## GeHf<sub>2</sub>C<sub>2</sub>Sn (P3m1, trigonal)
PW91 results
density of states within about 0.2 eV of the Fermi level: 0.329 states/eV per atom

## Ti<sub>2</sub>InC (P6<sub>3</sub>/mmc, hexagonal)
LDA results
density of states within about 0.2 eV of the Fermi level: 0.300 states/eV per atom

## HfZrW<sub>2</sub>Mo<sub>2</sub> (Imm2, orthorhombic)
PBE+SOC results
density of states within about 0.2 eV of the Fermi level: 0.499 states/eV per atom

## ReMoO<sub>6</sub> (P4/mmm, tetragonal)
LDA results
density of states within about 0.2 eV of the Fermi level: 0.152 states/eV per atom
shear modulus (Hill average): 129.9 GPa
Young's modulus (Hill average): 333.1 GPa
elastic constant C11: 421.5 GPa
elastic constant C12: 287.5 GPa
elastic constant C13: 52.56 GPa

## L12 Pd3Au (Pm-3m)
r²SCAN results
density of states within about 0.2 eV of the Fermi level: 1.171 states/eV per atom

## caesium peroxide (F-43m, cubic), at 1 GPa
AM05 results
density of states within about 0.2 eV of the Fermi level: 3.082 states/eV per atom
mean Fermi velocity: 0.989 10⁵ m/s
enthalpy relative to the Immm structure: 706.5 meV/atom

## AgCuIn (R3m)
PBE results
remark: doubtful
density of states within about 0.2 eV of the Fermi level: 0.313 states/eV per atom

## Ti<sub>4</sub>AlSiC<sub>2</sub> (Pm, monoclinic), at 5 GPa
PBE results
density of states within about 0.2 eV of the Fermi level: 0.419 states/eV per atom

## TaNbRu<sub>2</sub> (P4/mmm, tetragonal), (001) in-plane biaxial strain of +2.25%
PBE results
density of states within about 0.2 eV of the Fermi level: 0.958 states/eV per atom

## Pt<sub>3</sub>Cd<sub>3</sub>Ge<sub>2</sub> (Pmm2, orthorhombic)
PBE results
density of states within about 0.2 eV of the Fermi level: 0.345 states/eV per atom

## Ta2NbCrV2C4 (Pm), on the lattice of Ta2HfNbV2C4
PBE results
density of states within about 0.2 eV of the Fermi level: 0.598 states/eV per atom
spin polarisation near the Fermi level: 27.19 %
largest spin moment on one atom: 1.251 μB

## SrCr<sub>2</sub>As<sub>2</sub> (I4/mmm, tetragonal), +2.4% axial strain in the [001] direction
BLYP results
density of states within about 0.2 eV of the Fermi level: 0.673 states/eV per atom
largest spin moment on one atom: 2.428 μB
lab value: SrCr2As2 (I4/mmm): ordered moment = 1.9 μB (for Cr, give or take 0.1, at 12 K, by neutron diffraction, on a polycrystal)